Calculated properties

In4Ga2Se5S (P3m1) by rev-vdW-DF2 -> calculated direct gap E_g,dir 0.221 eV
karrooite (magnesium dititanate) (Cmcm) by DFT-PBEsol -> calculated direct gap E_g,dir 2.835 eV; vs expt.: band gap 3.4 eV (pseudobrookite)
SnCl2F (I4/mmm) by PBEsol+D3(BJ) -> calculated direct gap E_g,dir 1.542 eV
C14H10 (P21), at 6 GPa by non-SCC DFTB+LJ (tight binding) -> calculated direct gap E_g,dir 3.147 eV
SnTiO4 (Cc) by DFT (LDA) -> calculated direct gap E_g,dir 3.921 eV
Ga6PAs5 (C2), +2% uniaxial strain along [100] by DFT (LDA) -> calculated direct gap E_g,dir 0.261 eV
LaGaN2 (P3121), -1.2% [0001] uniaxial strain by DFT-HSE06 -> calculated direct gap E_g,dir 4.063 eV, directionally averaged hole effective mass (harmonic mean) 1.151 m0, strain energy per atom 1.262 meV atom⁻¹, σ (uniaxial, tension positive) -1.444 GPa
C2N2O (Pbca) by DFT (LDA) -> calculated direct gap E_g,dir 5.595 eV
HgMg2S2Te (P3m1), +0.5% uniaxial strain along [0001] by DFT-HSE06 -> calculated direct gap E_g,dir 0.375 eV, strain energy per atom 0.130 meV atom⁻¹, σ (uniaxial, tension positive) 0.327 GPa
CdPO2F (P21/m) by vdW-DF2 -> calculated direct gap E_g,dir 1.841 eV
Sr2ScAgO6 (Fm-3m) by QSGW -> calculated direct gap E_g,dir 2.607 eV
InSbF6 (C2/m), +1.5% [100] uniaxial strain by DFT-r2SCAN -> calculated direct gap E_g,dir 3.886 eV
CuHgAlTe3 (Cm) by DFT-r2SCAN -> calculated direct gap E_g,dir 0.541 eV
La4H11F (Cm) by N12-SX -> calculated direct gap E_g,dir 3.193 eV
β-silicon carbide, biaxially strained by -1% in the (111) plane by GFN1-xTB (tight binding) -> calculated direct gap E_g,dir 3.798 eV; vs expt.: unstrained SiC (3C, F-43m): smallest direct gap 6.0 eV (298 K)
HfSn3Se8 (P-3m1) by HSE06+D3(BJ) -> calculated direct gap E_g,dir 0.962 eV
C4H6 (C2/m), under biaxial strain of -2.25% in the (001) plane, other dimensions fixed by HISS -> calculated direct gap E_g,dir 6.778 eV
antiperovskite Ca3SnO by QSGW -> calculated direct gap E_g,dir 0.792 eV
AgS2TaO7 (Cmcm), biaxially strained by -1.6% in the (100) plane by SCAN+rVV10 -> calculated direct gap E_g,dir 2.457 eV
Ag3NbO4 (I-42m) by M06-2X -> calculated direct gap E_g,dir 5.038 eV
Nb2O5 (Pnma) by LC-ωPBE -> calculated direct gap E_g,dir 9.949 eV, median of the energy distribution of optical transitions 14.80 eV; vs expt.: Nb2O5 (orthorhombic, Pbam): band gap 3.5 eV
HfGeSi2O8 (P3), biaxially strained by -0.8% in the (0001) plane by HSE06@PBE -> calculated direct gap E_g,dir 6.489 eV
InCuTiCl6 (P312) by DFT-r2SCAN -> calculated direct gap E_g,dir 0.452 eV
Cu2CrSe4 (I-42m), +1% [001] uniaxial strain by DFT-HSE06 -> calculated direct gap E_g,dir 1.035 eV
ordered HfS0.5Se1.5 (P3m1), biaxially strained by -1% in the (0001) plane by DFT-HSE06 -> calculated direct gap E_g,dir 1.979 eV; vs expt.: unstrained HfS0.5Se1.5 (alloy, P-3m1): band gap 1.35 eV (300 K, optical absorption edge)
YAgSSe (P21), at 2 GPa by optB88-vdW -> calculated direct gap E_g,dir 1.097 eV
AuRhO2 (R-3m), strained +1.8% in shear between [1-100] and [0001] by SCAN0 (remark: doubtful) -> calculated direct gap E_g,dir 3.463 eV
Ba2MoO5 (I4mm) by DFT-PBEsol -> calculated direct gap E_g,dir 3.062 eV
CaSc2O4 (Pnma), +3% uniaxial strain along [010] by PBE0 -> calculated direct gap E_g,dir 5.951 eV
SrTaAsO6 (P312) by DFT-HSE06 -> calculated direct gap E_g,dir 4.458 eV, directionally averaged hole effective mass (harmonic mean) 6.517 m0
BaAl2ZrO6 (P21/c), biaxially strained by +2.4% in the (001) plane by HSE06@PBE -> calculated direct gap E_g,dir 5.735 eV
Ag2GeS2Te (Cmc21) by TPSSh -> calculated direct gap E_g,dir 1.261 eV